crystal  space group  system  lab value  functional  remark  IP [eV]
BiSb3Se3Te3  Cm  2D slab, 1 layer  -  PBE+D3(BJ)  doubtful  5.47
ordered Sn0.25Si0.75C  P3m1  (11-20) slab, 8.0 Å film  -  DFT-PBEsol  -  5.08
AgO4I  I-42m  (110) surface, 3.7 Å film  -  DFT-PBEsol  -  7.16
Li3Al2GaO6  P31m  (10-10) slab, 4.6 Å film  -  DFT-r2SCAN  -  6.29
Al2O3  P3_121  (0001) slab, 5.5 Å film  -  HSE06@PBE  -  8.25
ordered In0.5Ga0.5N  Pmn2_1  (100) slab, 6.7 Å film  -  RPBE  -  5.22
ferroelectric orthorhombic HfO2  -  (100) slab, 7.9 Å film  -  DFT-PBE  -  7.05
SnGeSi  C2/m  (100) slab, 12.4 Å film, hydrogen-capped  -  DFT-PBEsol  -  4.37
Bi2O2Se  I4/mmm  (101) surface, 7.5 Å film  Bi2O2Se (I4/mmm): ionisation energy = 5.1 eV (n-type, valence band level)  LAK  -  4.92
Bi2Sb2SeTeS4  -  2D slab  -  r²SCAN+D3(BJ)  doubtful  5.64
NaI  -  (110) film, about 11 Å thick  -  PBEsol+D3(BJ)  -  5.38
rutile (TiO2)  -  (100) slab, 6.9 Å film  TiO2 (P42/mnm): ionisation energy = 8.2 eV ((110) face)  DFT-PBEsol  -  7.82
PbSnSSe  R3m  (11-20) slab, 6.3 Å film  -  DFT-PBEsol  -  4.29
C  -  P substituting for C in a sheet, 1 in 32  -  PBE+D3(BJ)  -  4.36
rock-salt PbSe  Fm-3m  (001) surface, 15.3 Å film  -  DFT-PBEsol  -  4.41
In6As3SbP2  P31m  (10-10) surface, 12.9 Å film  -  AM05  -  4.84
MoSeTe  P6_3mc  2D slab, 1 layer  -  DFT (LDA)  doubtful  5.05
LiI  Fm-3m  (110) surface, 12.8 Å film  LiI (Fm-3m): ionisation energy = 7.3 eV (photoemission threshold)  PBEsol+D3  -  5.50
Mn2HgS3  Imm2  (100) slab, 8.1 Å film  -  DFT-PBE  -  4.61
SiO2  Pna2_1  (100) slab, 10.3 Å film  SiO2 (amorphous): ionisation energy = 9.4 eV  DFT-PBE  -  6.96
ordered In0.5Ga0.5P  P3m1  (11-20) slab, 6.1 Å film  -  DFT-PBEsol  -  5.57
ScZnInO4  R3m  (11-20) slab, 8.6 Å film  -  DFT-PBEsol  -  5.44
vacancy-ordered double perovskite Cs2SnBr6  -  (111) slab, 18.7 Å film  -  DFT-r2SCAN  -  6.55
InAlSeTe  P3m1  2D slab, 2 layers  -  DFT-r2SCAN  doubtful  4.78
14H-CdI2  -  2D slab, 1 layer  -  DFT (LDA)  -  6.47
ordered NaCl0.2Br0.8  I4/mmm  (100) slab, 6.3 Å film  -  DFT-PBE  -  5.69
GaSb  -  (110) slab, 11.0 Å film  ionisation energy = 4.76 eV (single crystal, (110) face, photoelectric threshold)  PW91  -  4.42
Bi2Te3  -  2D slab  -  DFT-PBE  -  5.36
PbCd4S5  C2/m  (010) slab, 7.8 Å film  -  WC  -  4.92
Li2BaSi  Pmmn  (100) slab, 4.7 Å film  -  DFT-PBE  -  2.42
InI  -  (010)-oriented film, about 12 Å thick  -  DFT-PBEsol  -  4.56
CdCl2  R-3m  sheet, 2 layers  -  PBEsol+D3(BJ)  -  7.87